Task: estimate the vdW-DF3-opt2 result for TaMoN (P4/nmm).
Answer: density of states within about 0.4 eV of the Fermi energy 0.281 states/eV per atom

Q: What does PBEsol give for neutral Hg_In (next to 2 Hg and 4 Te) in In4HgTe3 (P2/c, #13) (32-atom host supercell, chemical potentials taken from the elemental phases)?
A: The formation energy is 0.21 eV.

Task: estimate the BEEF-vdW result for neutral V_Ni (site 3 of 5) in MnNi14As (P4/mmm, #123) (32-atom host supercell, chemical potentials taken from the elemental phases) (remark: doubtful: it includes the strain energy of another functional's geometry).
Answer: formation energy 1.43 eV

In experiments on bulk BaPtSi3 (I4mm), the band gap is 0 eV (a metal, no gap).
Task: estimate the HSE06 result for the (100) face of BaPtSi3 (I4mm, #107) (8.8 Å slab).
Answer: calculated energy band gap 0.00 eV

When BaSnO3 (Pm-3m) is measured, the ionisation energy is 7.01 eV.
Q: What does AM05 give for the (11-20) face of BaSnO3 (R-3, #148) (5.7 Å slab)?
A: The valence band maximum below the vacuum level is 4.81 eV.

Task: estimate the r²SCAN+D3(BJ) result for NbTaMo7 (Fmm2).
Answer: average volume per atom 15.9 Å³/atom

Task: estimate the HSE06 result for Be substituting for Ru in B2 RuAl (Pm-3m) (1 in 16).
Answer: density of states within about 0.4 eV of the Fermi energy 0.444 states/eV per atom

Task: estimate the HSE06 result for CoPdNi2 (R3m, #160).
Answer: density of states within about 0.2 eV of the Fermi energy 0.482 states/eV per atom, spin polarization P close to the Fermi level -51.01 % and largest local spin magnetic moment μ_spin 2.087 μB

Q: What does r2SCAN give for Ta6Cr5Mn (Immm)?
A: The lattice parameter along the a axis is 4.353 Å, the lattice parameter b is 6.147 Å, the cell parameter along the c axis is 13.03 Å, the density is 13.34 g cm⁻³, the mean nearest-neighbour (NN) spacing is 2.655 Å and the shortest interatomic contact is 2.652 Å.

Q: What does PBEsol+D3(BJ) give for Se_C (site 2 of 2) in AgC2N3 (Pnma, #62) (substitution level 1/16) (remark: doubtful: it includes the strain energy of another functional's geometry)?
A: The substitutional energy is 2.12 eV.

Q: What does r2SCAN give for the (110) face of MgIrZn (I4mm, #107) (4.4 Å slab)?
A: The vacuum work function is 4.08 eV.

Q: What does r²SCAN+SOC give for a neutral Sc vacancy (14-fold site) in Sc3Ir2Cu (Cmmm) (24-atom cell, from the pure elements) (remark: doubtful: it includes the strain energy of another functional's geometry)?
A: The formation energy is 3.73 eV.